DFT results

Co2PI (P-6m2) by vdW-DF-cx -> volume 16 Å³/atom
WCrAl8 (C2/m) by PBE -> volume 15 Å³/atom
marcasite-type osmium diphosphide (Pnnm) by PBEsol -> volume 15 Å³/atom; vs measured: volume 14.45 Å³/atom (120 K, diffraction)
zinc-blende GaSb (F-43m) by PBEsol -> volume 29 Å³/atom
Mo2Ag2Cu (I4mm) by SevenNet-0 (machine-learned potential) -> volume 15 Å³/atom
TiP-type zirconium monoarsenide by LDA -> volume 20 Å³/atom; vs measured: volume 20.16 Å³/atom (diffraction)
YScIn2N4 (Pm), +3% biaxial strain in the (001) plane by PBEsol -> volume 13 Å³/atom
ordered In0.4Ga0.4Al0.2N (Imm2) by GFN1-xTB (tight binding) -> volume 14 Å³/atom
B2NP (R3m) by r²SCAN -> volume 9 Å³/atom
ordered Cd0.5Zn0.5S0.5Se0.5 (P3m1) by LDA -> volume 23 Å³/atom
Si3Ge5 (Cm) by PBEsol -> volume 22 Å³/atom
GeY2S4 (I-4m2), +0.75% uniaxial strain along [001] by PBE -> volume 24 Å³/atom